Simulation summary

Compound; Symmetry; System; Functional; V/N [A^3/atom]; measured
KYS2; P63/mmc, #194; -; CHGNet 0.3.0 (machine-learned potential); 26.5; KYS2 (R-3m): volume 25.54 Å³/atom (293 K, diffraction)
4H-Si; P63/mmc, #194; -; Tersoff (force field); 20.0; Si (Fd-3m): volume 20.02 Å³/atom (diffraction)
ordered Sn0.25Si0.25Ge0.5; Pmc21, #26; -; PBEsol; 24.6; -
ordered In0.625Al0.375As0.625Sb0.375; R3m, #160; -; PBEsol; 28.4; -
Na2BePbP2; P3m1, #156; ε_biax = -2% in the (0001) plane; PBEsol; 20.9; -
Mg2Cu2BiSb; P-4m2, #115; -; SevenNet-0 (machine-learned potential); 21.3; -
Ba4Rh2Au2CN; I4/mmm; -; WC; 24.6; -
ordered Al0.5Ga0.5In3N3As; Cm, #8; -; PBEsol; 16.7; -
ordered Zr2PtZn0.75Hg0.25; Immm, #71; ε_biax = +1.5% in the (001) plane; r²SCAN; 18.9; -
PbZnSn2SeS3; Cm, #8; -; PBEsol; 23.5; -
ordered LaZnIn0.25Ga0.75; Pm, #6; -; PET-OMat-S (machine-learned potential); 23.6; -
ordered K1.75Na0.25O; Imm2, #44; -; r²SCAN; 24.2; -
VPb; P213, #198; -; r²SCAN; 19.2; -
Zn4Hg3Se3Te4; R3m, #160; ε_biax = +1% in the (0001) plane; SevenNet-0 (machine-learned potential); 30.1; -
MgBi2O6; P-421m, #113; -; SCAN; 13.1; -
In2AlP3; C2/m, #12; ε_biax = +2.25% in the (001) plane; SCAN+rVV10; 19.7; -
C10H10Br4N2Pt; C2/m; -; HSE06+D3(BJ); 12.4; -
AgCdCO3H; P-6m2, #187; -; r²SCAN; 12.1; -
CaAs4; P21/c, #14; -; PET-OMAD-S+D3(BJ) (machine-learned potential); 25.3; -
akimotoite (MgSiO3); -; -; PBEsol; 8.8; volume 8.75 Å³/atom (diffraction)
Au3Cu; I4/mmm, #139; -; PBEsol; 15.7; Au3Cu (Pm-3m): volume 15.76 Å³/atom (diffraction)
Hf3V2C3N2; I4/mmm; -; N12; 10.5; -
BaZnSb2; P4/nmm, #129; -; PBEsol; 28.9; -
PbSnBeSe3; I4mm, #107; -; BEEF-vdW; 26.7; -
TmAgTe2; R-3m, #166; -; MACE-MPA-0 (machine-learned potential); 29.3; -
ordered Cs1.5Na1.5Bi; P3m1, #156; -; r²SCAN; 45.9; -
MgCd2Hg2Te5; C2/m; at 8 GPa; SevenNet-l3i5 (machine-learned potential); 25.3; -
TiCrIrZn; F-43m, #216; -; PBEsol; 13.8; -
YTeF; P63/mmc; +2.4% uniaxial strain along [11-20]; SevenNet-0 (machine-learned potential); 25.1; -
Fe3PtPd2Ni2; Amm2, #38; -; PET-OMat-S (machine-learned potential); 13.1; -
PbSiAs2; I-42d, #122; -; PBEsol; 24.2; -
LuScSi; I4/mmm, #139; -; rMS-RPBEl; 22.0; -